First-principles data

crystal & space group & system & functional & remark & result & experiment \\
\hline
Sr2LaMn2O7 & I4mm, no. 107 & alternating spin-up and spin-down (110) planes & DFT-r2SCAN & - & N(E) within ~0.4 eV of EF 0.107 states/eV per atom; maximum spin magnetic moment on a single atom 3.318 Bohr magnetons; energy difference ΔE with respect to the ferromagnetically initialised state 98.96 meV per Mn atom & Sr2LaMn2O7 (bilayer Ruddlesden-Popper, tetragonal, type-A AFM, I4/mmm): ordered moment 2.63 μB (for Mn, 20 K, single crystal neutron diffraction) \\
W2B & I4/mcm, no. 140 & uniaxial [001] strain of -2.25% & DFT-r2SCAN & - & unit cell dimension a 5.601 angstrom; length of lattice vector c 4.653 angstrom; calculated density 17.22 g cm⁻³; average nearest-neighbour interatomic distance 2.365 angstrom; shortest B–X distance (X in the first shell) 2.327 angstrom; distance from B to its farthest first-shell neighbor 2.384 angstrom & unstrained W2B (tetragonal, I4/mcm): density 17.09 g/cm³ (theoretical (X-ray) density); unstrained W2B (γ, tetragonal, I4/mcm): a = 5.564, c = 4.74 Å \\
IrSnTe4 & P2/m & - & rVV10 & without LO-TO splitting & ω_max(Γ) 160 cm^-1 & - \\
Zr2SnSSe5 & Cm & +0.8% biaxial strain in the (001) plane & r2SCANh & - & computed band-gap energy 0.61 eV & - \\
ZrTa2Fe3 & P4/mmm, no. 123 & under biaxial strain of +2.4% in the (001) plane & AM05 & - & mean atomic volume 14.6 Å3/atom & - \\
C5H5ClIN & P21/m, no. 11 & - & DFT (LDA) & doubtful: it includes the strain energy of another functional's geometry & formation enthalpy -0.18 eV/atom & - \\
LaMn2GeSi & I4mm, no. 107 & under biaxial strain of +1.5% in the (001) plane & PBEsol+SOC & - & magnetic moment 0.71 μB per atom & - \\
KInSe & Cmcm & - & DFT-r2SCAN & without LO-TO splitting & ω_max(Γ) 191 cm^-1 & - \\
Co4AgRu5 & P4/mmm & on the lattice of Co4AgAl5 & HSE03 & - & N(E) within ~0.2 eV of EF 0.488 states/eV per atom; spin polarisation near the Fermi level -50.63 %; maximum spin magnetic moment on a single atom 2.367 Bohr magnetons & - \\
Sr3Al & P4/mmm, no. 123 & - & PET-OMat-S (machine-learned potential) & - & lowest zone-center optical phonon frequency (negative if imaginary) 51.72 cm^-1 & - \\
Ni5GaP & P4/mmm, no. 123 & (100) in-plane biaxial strain of +1.6%, no out-of-plane cell relaxation & PET-OMat-S (machine-learned potential) & - & energy relative to the unstrained structure 7.160 meV per atom; mean biaxial stress (tension positive) 5.892 GPa & - \\
Mg2Zn2SeTe3 & P-4m2, no. 115 & - & TASK & - & computed smallest direct gap 3.205 eV & - \\
CaGd3Se4 & Cmmm, no. 65 & - & DFT-r2SCAN & not the ground state & formation enthalpy -2.07 eV/atom & - \\
La3Y2LuO9 & P3m1, no. 156 & - & SG4 & doubtful & harmonic average of the effective mass of holes over crystal directions 4.520 m_e & - \\
ZrTiVS6 & Cm, no. 8 & cell parameters taken from ZrTiVSe6 & HSE06+D3(BJ) & - & magnetic moment 0.11 μB per atom & - \\
Fr3YLu2S6 & C2/m, no. 12 & external pressure of 4 GPa & DFT-r2SCAN & doubtful & electron effective mass m* 0.42 m_e & - \\
TaMn4PtC2 & Immm, no. 71 & - & MACE-MPA-0 (machine-learned potential) & without LO-TO splitting & ω_max(Γ) 459 cm^-1 & - \\
CsKGe2P2 & P3m1, no. 156 & - & DFT-PBEsol & - & harmonic average of the effective mass of holes over crystal directions 0.290 m_e; polycrystalline shear modulus in the Voigt-Reuss-Hill approximation 24.39 GPa; Young's modulus E in the Hill approximation 60.15 GPa; stiffness matrix element C11 73.34 GPa; stiffness matrix element C12 23.10 GPa & - \\
Be8HfNb3 & Fmmm & - & DFT-r2SCAN & - & calculated density 6.133 g cm⁻³; average nearest-neighbour interatomic distance 2.269 angstrom; unit cell dimension a 6.123 angstrom; cell parameter along the b axis 7.359 angstrom; length of lattice vector c 12.72 angstrom; mean bond length between the Nb site and its 12 nearest neighbours 2.610 angstrom & - \\
Ti2IrCo & R-3m, no. 166 & - & DFT-HSE06 & - & formation enthalpy -0.89 eV/atom & - \\
ZrPdPb & F-43m & on the lattice of TiPdPb & DFT-HSE06 & - & computed smallest direct gap 1.437 eV; polycrystalline shear modulus in the Voigt-Reuss-Hill approximation 67.63 GPa; Young's modulus E in the Hill approximation 179.9 GPa; stiffness matrix element C11 256.0 GPa; stiffness matrix element C12 136.9 GPa; stiffness matrix element C44 73.62 GPa & - \\
Ti5P6 & Cmmm, no. 65 & - & DFT-PBEsol & - & mean atomic volume 15.1 Å3/atom & - \\
WCr2PtC & P4/mmm & - & HISS & - & computed band-gap energy 0.00 eV & - \\
orthorhombic perovskite KNbO3 & - & external pressure of 5 GPa & DFT-HSE06 & doubtful & harmonic average of the effective mass of holes over crystal directions 1.524 m_e & - \\